First-principles data

We ran PBEsol0 on CrF6Sb in R-3 (fixed MoSbF6 cell) (remark: doubtful: it relaxed to a cell whose proportions differ from the given one's by over 8%) and found that its calculated band gap Eg is 5.34 eV. We ran r²SCAN on AlAsCdO in Pca2_1 and found that its harmonic mean of the directional hole effective masses is 0.582 m0 and its highest Gamma-point phonon wavenumber of the calculated cell is 681.5 1/cm. We ran PBEsol on HSE06 bands with spin–orbit coupling on alpha-beryllium oxide (+0.75% biaxial strain parallel to (11-20)) and found that its direction-averaged μe at 300 K is 469.8 cm²/(V s), its average electron mobility in the strained plane at 300 K is 477.8 cm²/(V s) and its μn (300 K, normal to strain plane) is 453.8 cm²/(V s). When boron nitride in F-43m ([001] axis strained uniaxially by -1%) is calculated with ωB97X, the calculated smallest direct gap is 15.76 eV. As measured, BN (hexagonal (layered), P63/mmc) has a smallest direct gap of 6.42 eV (film, 300 K, photocurrent excitation spectroscopy).